DFT results

formula	space group	method	volume per atom [Å^3/atom]	expt.
Na2UF6	P-3	r2SCAN+U	12.8	Na2UF6 (P3): volume 13.01 Å³/atom (diffraction)